DFT results

Within PBE, W3TaO8 (Pmmm) (-1.5% equibiaxial strain in (100)) is found to have a lattice constant a of 2.782 Å, a unit-cell edge length b of 6.954 Å, a unit cell dimension c of 6.971 Å, a density ρ of 10.59 g/cm^3, an avg. NN distance rNN of 1.977 Å and a shortest W–neighbor distance in the first coordination shell of 1.965 Å.
Within PBE, Co3NiSi8 (C2/m) (+1.6% biaxial strain in the (100) plane) is found to have a lattice constant a of 12.47 Å, a unit-cell edge length b of 3.855 Å, a unit cell dimension c of 6.675 Å, a density ρ of 4.841 g/cm^3, an avg. NN distance rNN of 2.319 Å and a shortest Co–neighbor distance in the first coordination shell of 2.303 Å.
Within PBEsol, TiFe2BaO6 (R3) is found to have a lattice constant a of 5.310 Å, a unit cell dimension c of 14.23 Å, a density ρ of 5.632 g/cm^3 and an avg. NN distance rNN of 2.003 Å.
Within PBE+D3(BJ), AlB3N4 (Imm2) (at 1 GPa) is found to have a lattice constant a of 2.637 Å, a unit-cell edge length b of 12.34 Å, a unit cell dimension c of 4.704 Å, a density ρ of 2.504 g/cm^3, an avg. NN distance rNN of 1.499 Å and a shortest Al–neighbor distance in the first coordination shell of 1.660 Å.
NbTa2TiC4 (Cm) was studied in PBEsol, where its lattice constant a equals 10.35 Å, its unit-cell edge length b equals 3.120 Å, its unit cell dimension c equals 5.401 Å, its density ρ equals 10.65 g/cm^3, its avg. NN distance rNN equals 2.189 Å and its β (conventional cell) equals 100.0 °.
La2MnNiO6 (Fm-3m) was studied in r2SCAN, where its lattice constant a equals 7.697 Å, its density ρ equals 7.100 g/cm^3 and its avg. NN distance rNN equals 2.058 Å.
Al4GaInP6 (C222) (under uniaxial strain of +0.75% in the [010] direction) was studied in PBEsol, where its lattice constant a equals 5.524 Å, its unit-cell edge length b equals 16.66 Å, its unit cell dimension c equals 5.524 Å, its density ρ equals 3.124 g/cm^3, its avg. NN distance rNN equals 2.381 Å and its shortest In–neighbor distance in the first coordination shell equals 2.516 Å.
B2 AlRu (under uniaxial strain of +1% in the [111] direction) was studied in PBE, where its lattice constant a equals 3.008 Å, its density ρ equals 7.813 g/cm^3, its avg. NN distance rNN equals 2.598 Å, its shortest Ru–neighbor distance in the first coordination shell equals 2.598 Å, its first-shell Ru bond distance (max.) equals 2.627 Å and its average transverse strain equals -0.245 %. In experiments on unstrained AlRu (Pm-3m), a = 2.992 Å (quoted from Fleischer et al.). In experiments on unstrained AlRu (CsCl type (B2), Pm-3m), the density is 7.87 g/cm³ (theoretical density).
TiZrHfN3 (P3m1) (+1.2% equibiaxial strain in (0001)) was studied in r2SCAN, where its lattice constant a equals 3.196 Å, its unit cell dimension c equals 7.620 Å, its density ρ equals 8.861 g/cm^3, its avg. NN distance rNN equals 2.214 Å, its shortest N–neighbor distance in the first coordination shell equals 2.167 Å and its first-shell N bond distance (max.) equals 2.321 Å.
VHfO4 (P21) (+3% equibiaxial strain in (010)) was studied in PBE, where its lattice constant a equals 5.763 Å, its unit-cell edge length b equals 4.603 Å, its unit cell dimension c equals 5.802 Å, its density ρ equals 6.911 g/cm^3, its avg. NN distance rNN equals 1.912 Å and its shortest V–neighbor distance in the first coordination shell equals 1.782 Å.
NiPdCo (P3m1) (-1.5% equibiaxial strain in (11-20)) was studied in PBEsol, where its lattice constant a equals 2.569 Å, its unit cell dimension c equals 6.105 Å, its density ρ equals 10.52 g/cm^3, its avg. NN distance rNN equals 2.443 Å, its shortest Co–neighbor distance in the first coordination shell equals 2.380 Å and its first-shell Co bond distance (max.) equals 2.623 Å.
ordered W0.25Mo0.75O3 (Pm) (-1.2% equibiaxial strain in (001)) was studied in rVV10, where its lattice constant a equals 3.860 Å, its unit-cell edge length b equals 3.686 Å, its density ρ equals 5.369 g/cm^3, its avg. NN distance rNN equals 1.782 Å, its shortest Mo–neighbor distance in the first coordination shell equals 1.688 Å and its first-shell Mo bond distance (max.) equals 2.119 Å.
PtCo4Fe3 (Cmmm) (under uniaxial strain of +2.4% in the [001] direction) was studied in PBEsol, where its lattice constant a equals 5.899 Å, its unit-cell edge length b equals 7.949 Å, its unit cell dimension c equals 3.981 Å, its density ρ equals 10.65 g/cm^3, its avg. NN distance rNN equals 2.440 Å and its shortest Pt–neighbor distance in the first coordination shell equals 2.475 Å.
Pb4S2SeTe (Pm) was studied in rev-vdW-DF2 (remark: doubtful), where its lattice constant a equals 4.355 Å and its mean first-shell distance ⟨R⟩ for the Pb site equals 2.984 Å.
Within PBE+D3(BJ), W4SSe7 (Pm) (+1% biaxial strain in the (001) plane) is found to have a lattice constant a of 5.709 Å, a unit-cell edge length b of 3.297 Å, a unit cell dimension c of 12.68 Å, a density ρ of 9.185 g/cm^3, an avg. NN distance rNN of 2.509 Å and a shortest W–neighbor distance in the first coordination shell of 2.416 Å.
Within PBE, Al2In3As2Sb3 (Imm2) is found to have a lattice constant a of 4.443 Å, a unit-cell edge length b of 4.446 Å, a unit cell dimension c of 31.30 Å, a density ρ of 4.907 g/cm^3, an avg. NN distance rNN of 2.681 Å and a shortest As–neighbor distance in the first coordination shell of 2.558 Å.
Sn8Pd3Au5 (P-3m1) (-1.5% equibiaxial strain in (0001)) was studied in r2SCAN, where its lattice constant a equals 4.156 Å, its unit cell dimension c equals 22.93 Å, its density ρ equals 10.91 g/cm^3, its avg. NN distance rNN equals 2.777 Å, its shortest Au–neighbor distance in the first coordination shell equals 2.815 Å and its first-shell Au bond distance (max.) equals 2.954 Å.
ordered Ba0.5Sr0.5Pt5 (P6/mmm) was studied in PBE, where its lattice constant a equals 5.540 Å, its unit cell dimension c equals 8.764 Å, its density ρ equals 15.51 g/cm^3 and its avg. NN distance rNN equals 2.790 Å.
A 2D slab of BiSbGa2Te6 was studied in PBE, where its lattice constant a equals 4.321 Å, its unit-cell edge length b equals 6.978 Å, its avg. NN distance rNN equals 2.710 Å, its vertical height h between the lowest and highest atoms equals 8.805 Å, its shortest Bi–neighbor distance in the first coordination shell equals 2.980 Å and its first-shell Bi bond distance (max.) equals 3.413 Å.
Within PBE, InHf2C MAX phase (under uniaxial strain of +2.4% in the [1-100] direction) is found to have a lattice constant a of 3.383 Å, a unit cell dimension c of 14.82 Å, a density ρ of 11.10 g/cm^3, an avg. NN distance rNN of 2.497 Å, a shortest Hf–neighbor distance in the first coordination shell of 2.277 Å and a first-shell Hf bond distance (max.) of 2.308 Å. Measurements on unstrained InHf2C (MAX phase, P63/mmc) find a = 3.3, c = 14.73 Å. Measurements on unstrained InHf2C (P63/mmc) find a density of 11.57 g/cm³ (theoretical density from lattice parameters).
Within PBE, PbGa (I-4m2) is found to have a lattice constant a of 5.722 Å, a unit cell dimension c of 3.230 Å, a density ρ of 8.698 g/cm^3 and an avg. NN distance rNN of 2.973 Å.
NbYO4 (P2/c) (+0.8% equibiaxial strain in (001)) was studied in PBEsol, where its lattice constant a equals 5.132 Å, its unit-cell edge length b equals 5.439 Å, its unit cell dimension c equals 5.255 Å, its density ρ equals 5.600 g/cm^3, its avg. NN distance rNN equals 1.970 Å and its shortest Y–neighbor distance in the first coordination shell equals 2.289 Å. Experimentally, unstrained NbYO4 (β-fergusonite, C2/c) has a density of 5.57 g/cm³ (calculated from cell).
Within PBEsol, NbAl12 (Im-3) is found to have a lattice constant a of 7.613 Å, a density ρ of 3.137 g/cm^3 and an avg. NN distance rNN of 2.754 Å.
Within PBEsol, ordered Sn0.5Ge0.5O2 (I41/a) is found to have a lattice constant a of 4.825 Å, a unit cell dimension c of 10.71 Å, a density ρ of 6.800 g/cm^3 and an avg. NN distance rNN of 1.839 Å.
Within PBE, TiZr2NbO8 (P-4m2) is found to have a lattice constant a of 3.557 Å, a unit cell dimension c of 10.44 Å, a density ρ of 5.674 g/cm^3 and an avg. NN distance rNN of 2.023 Å.
Within PBE, NiPdSi2 (Pmn21) is found to have a lattice constant a of 3.409 Å, a unit-cell edge length b of 5.435 Å, a unit cell dimension c of 5.920 Å, a density ρ of 6.700 g/cm^3, an avg. NN distance rNN of 2.358 Å and a shortest Ni–neighbor distance in the first coordination shell of 2.359 Å.
Within r2SCAN, Ge2N2O (Cmc21) (under uniaxial strain of -1.5% in the [001] direction) is found to have a lattice constant a of 9.365 Å, a unit-cell edge length b of 5.784 Å, a unit cell dimension c of 5.053 Å, a density ρ of 4.592 g/cm^3, an avg. NN distance rNN of 1.784 Å and a shortest N–neighbor distance in the first coordination shell of 1.816 Å. Measurements on Ge2N2O (Cmc21) find a = 9.312, b = 5.755, c = 5.105 Å (diffraction, on the paper's own axes).
Within PBEsol, Co4BC (I422) (spins ferromagnetic) is found to have a lattice constant a of 4.840 Å, a unit cell dimension c of 4.266 Å, a density ρ of 8.594 g/cm^3 and an avg. NN distance rNN of 2.087 Å.
TiV2Sn (I4/mcm) was studied in PBE, where its lattice constant a equals 10.28 Å and its unit cell dimension c equals 5.021 Å.
Within PBE, La3TaO7 (Cmmm) (+0.5% biaxial strain in the (001) plane) is found to have a lattice constant a of 7.776 Å, a unit-cell edge length b of 11.22 Å, a unit cell dimension c of 3.956 Å, a density ρ of 6.828 g/cm^3, an avg. NN distance rNN of 2.178 Å and a shortest Ta–neighbor distance in the first coordination shell of 1.978 Å.
brookite TiO2 (Pbca) was studied in PBEsol, where its lattice constant a equals 5.120 Å, its unit-cell edge length b equals 9.173 Å, its unit cell dimension c equals 5.444 Å, its density ρ equals 4.149 g/cm^3, its avg. NN distance rNN equals 1.875 Å and its shortest O–neighbor distance in the first coordination shell equals 1.856 Å. When it is measured, a = 5.145, b = 9.184, c = 5.447 Å (diffraction, on the paper's own axes) and the density is 4.17 g/cm³ (brookite, theoretical density).
siderite (FeCO3) (R-3c) (-1.5% uniaxial strain along [1-100]) was studied in r2SCAN, where its lattice constant a equals 4.659 Å, its unit cell dimension c equals 15.08 Å, its density ρ equals 4.029 g/cm^3, its avg. NN distance rNN equals 1.455 Å, its shortest O–neighbor distance in the first coordination shell equals 1.290 Å and its first-shell O bond distance (max.) equals 1.291 Å. In experiments on unstrained FeCO3 (R-3c), a = 4.692, c = 15.38 Å (diffraction). In experiments on unstrained FeCO3 (siderite, R-3c), the density is 3.96 g/cm³ (pure FeCO3).